DFT results

With PET-MAD-S 1.6 (machine-learned potential), we obtain for N8 Si5 Zr1 (I-4) a ΔHf of -1.16 eV per atom. With PBE, we obtain for ordered Sr0.5Ca0.5TiO3 (Amm2) a V/N of 12.1 Å^3/atom. Calculations on Ni3Ru (R-3m) with PBE yield an electronic density of states near the Fermi level (within about 0.2 eV) of 1.699 states/eV per atom, an average Fermi velocity of 2.357 10⁵ m/s, an electron spin polarization in an energy window around EF of -35.49 % and a maximum site-projected spin moment of 0.563 μB. Calculations on B2 N1 Sb1 (P3m1) with PBEsol yield a lowest q = 0 optical phonon frequency ν_opt (minus sign if imaginary) of -151.3 1/cm. Calculations on Cu1 Se2 V1 (R-3m) (in the unit cell of NaVSe2) with PBEsol yield a Fermi-level density of states of 1.199 states/eV per atom, an average Fermi velocity of 1.380 10⁵ m/s, an electron spin polarization in an energy window around EF of 98.10 % and a maximum site-projected spin moment of 1.950 μB. With TPSS, we obtain for S2 Si1 Ti1 (Pmm2) a Fermi-level density of states of 0.174 states/eV per atom and an average Fermi velocity of 4.513 10⁵ m/s. With PET-MAD-S 1.6 (machine-learned potential), we obtain for C5 Ta3 Ti2 (I4/mmm) a ΔHf of -0.89 eV per atom. With MACE-MPA-0 (machine-learned potential), we obtain for ordered LuGa0.5Al0.5O3 (R3) (remark: without LO-TO splitting) a highest optical phonon frequency at Γ of 637 1/cm. Calculations on Mn3Fe3Sn2 (P-6m2) with PBE yield an electronic density of states near the Fermi level (within about 0.2 eV) of 0.895 states/eV per atom, an electron spin polarization in an energy window around EF of 5.76 % and a maximum site-projected spin moment of 2.042 μB. Experimentally, CuGaS2 (chalcopyrite, I-42d) has a band gap of 2.43 eV. With HSEsol, we obtain for copper gallium sulfide (Pmm2) a theoretical energy band gap of 1.70 eV. Calculations on Ga1 O3 Sc1 (C2/m) with MACE-MPA-0+D3(BJ) (machine-learned potential) yield a V/N of 11.9 Å^3/atom. Calculations on Ga2In2AsSb3 (Pm) (-3% biaxial strain in the (100) plane, other dimensions held) with PBEsol yield a theoretical energy band gap of 0.00 eV.